Simulation summary

DSH gives NaO<sub>2</sub>Br (space group C2/c) a theoretical bandgap energy of 5.10 eV.
hybrid DFT (HSE06) gives intermetallic CoPd<sub>3</sub> (space group Cmmm) a total magnetic moment per atom of 0.80 μB per atom. Experimentally, CoPd3 (alloy, Fm-3m) has a saturation moment per atom of 0.85 μB (magnetic induction).
DFT (LDA) gives lead zinc oxide (Pb<sub>2</sub>ZnO<sub>3</sub>) (space group P-3m1) a volume of 14.2 Å³/atom.
DFT (r2SCAN) predicts that intermetallic CoPtNi<sub>3</sub>Al<sub>3</sub> (space group Amm2) (biaxially strained by +1% in the (010) plane) has a longest Al bond length in the first coordination shell of 2.812 angstrom and a (010) out-of-plane strain of -0.684 %.
MACE-MPA-0 (machine-learned potential) predicts that Sn<sub>2</sub>Si<sub>4</sub>C<sub>3</sub>Ge<sub>3</sub> (space group Pmm2) has a volume of 17.6 Å³/atom.
hybrid DFT (HSE06) predicts that silver copper bismuth selenide (AgCu<sub>2</sub>BiSe<sub>4</sub>) (space group I-42m) has a volume of 25.1 Å³/atom.
hybrid DFT (HSE06) predicts that TaCrIrNi (space group Pmmm) has a total magnetic moment per atom of 0.52 μB per atom.
DFT-PBEsol predicts that Ru2Ag2Co (space group R3m) (spins up-up-down) has a density of states N(E) averaged over approximately E<sub>F</sub> ± 0.4 eV of 0.954 states/eV per atom, a spin polarization near E<sub>F</sub> of -6.24 %, a largest atomic spin magnetic moment of 1.514 Bohr magnetons and an energy relative to the state initialized with parallel spins of -1.481 meV per Co atom.
SCAN+rVV10 gives intermetallic Fe<sub>2</sub>NiPt (space group P4/mmm) a total magnetic moment per atom of 1.76 μB per atom.
DFT (r2SCAN) gives wolframite-type nickel tungstate (90-degree spiral spin configuration) a theoretical bandgap energy of 2.08 eV. Measurements on NiWO4 (P2/c) find an optical gap of 3.0 eV (from a Tauc plot that assumes an indirect gap, at room temperature, by optical absorption, on a platelet of compacted powder).
r2SCAN+D3(BJ) gives In<sub>4</sub>TeSe<sub>2</sub>S (space group P3m1) an electron effective mass of 0.12 m₀.
DFT (r2SCAN) gives CaSn2Te3 (space group P-3m1) (-2% biaxial strain in the (0001) plane) (remark: doubtful) an electron effective mass of 0.19 m₀.